Simulation summary

Zn6SiO8 [P-42m]
functional: r²SCAN
electronic dielectric permittivity ε_el (r2SCAN meta-GGA): 3.64

demicheleite-(Br) (bismuth sulfobromide) [Pnma]
functional: r²SCAN+D4
ΔH_f: -0.7 eV atom⁻¹
expt.: formation enthalpy -168 kJ/mol (give or take 0.02, at 298 K, from decomposition pressures)

copper(II) sulfide [F-43m]
functional: r²SCAN
smallest eigenvalue of the plasma frequency tensor: 5.86 eV
solar-weighted absorptance of a planar surface: 24 %
T_vis (daylight, 200 nm thick film): 1 %

cubic terbium dihydride
functional: r²SCAN
ΔH_f: -0.8 eV atom⁻¹
expt.: formation enthalpy -50.9 kcal/mol, or -0.736 eV/atom (from dissociation pressures)

Sr(N3)2 [Ccce]
functional: r²SCAN
volume per atom: 15 Å³/atom

Ca₃AsBr₃ [Pm-3m]
functional: a calculation of masses (PBEsol's bands fitted to HSE06's, without spin-orbit coupling)
electron Fermi-surface complexity factor calculated with the HSE06 hybrid functional: 3.7
density of states effective mass for electrons m_de with the HSE06 hybrid functional: 1.14 m0
HSE06 electron effective mass along the lightest direction: 0.48 m0
m_e* (HSE06, heaviest direction): 0.48 m0
HSE06 minimum direct CB1–CB2 splitting near the CBM: 0.00 eV
assured electron complexity factor (HSE06): 3.7

BeMgCl₄ [I-4]
functional: r²SCAN+rVV10
calculated minimum vertical gap between the valence and conduction bands: 6.44 eV

HfGeS [P4/nmm]
functional: r²SCAN
ΔH_f: -1.2 eV atom⁻¹

Cu₄ZrLi [F-43m]
functional: r²SCAN
volume per atom: 14 Å³/atom

lithium trifluoroberyllate [R-3]
functional: HSE
calculated energy band gap: 9.8 eV

Sn₂MoNb₄Ti [P-4m2]
functional: r²SCAN
magnetic moment per atom: 0.0 μ_B/atom

CuLuBaS₃ [Cmcm], temperature: 300
functional: Boltzmann equation in PET-MAD, on a structure that the potential relaxed and DFT didn't
ratio of coherences' conductivity κ_C to total lattice thermal conductivity at 300 K (Boltzmann equation, machine-learned force field): 4 %
relative contribution of four-phonon processes to the scattering of heat-carrying modes at 300 K, from the Boltzmann transport equation with a machine-learned potential: 12 %
phonon MFP at 50% of cumulative κ_L at 300 K from the Boltzmann transport equation with an MLIP: 22.9 nm